DFT results

When ordered Zr0.75Ti0.25Se2 in P-43m is calculated with PBE, the calculated minimum direct band gap is 0.309 eV. We ran WC on a two-dimensional structure of GeP (germanium phosphide) (+1.5% biaxial strain in its plane) and found that its calculated minimum direct band gap is 1.766 eV. We ran r2SCAN+rVV10 on B2NP in P-6m2 and found that its calculated minimum direct band gap is 0.625 eV. When ScPb2BiO6 in Amm2 (on the lattice of ScPb2NbO6) is calculated with mBJ, the calculated minimum direct band gap is 0.551 eV. We ran B3LYP on MgCd3Zn4O8 in Pm (+1.5% uniaxial strain along [001]) and found that its calculated minimum direct band gap is 2.174 eV. Measurements on unstrained AlSb (F-43m) find a smallest direct gap of 2.3 eV. When AlSb (aluminum antimonide) (+3% biaxial strain in the (001) plane) is calculated with PW91, the calculated minimum direct band gap is 0.982 eV. When Mo4SSe7 in Pm (-2% uniaxial strain along [100]) is calculated with GLLB-SC, the calculated minimum direct band gap is 1.593 eV. Experimentally, unstrained ZnTe (F-43m) has a band gap of 2.39 eV (2 K). We ran GW (G0W0@PBEsol) on ZnTe in F-43m (+3% biaxial strain in the (001) plane) and found that its calculated minimum direct band gap is 1.926 eV.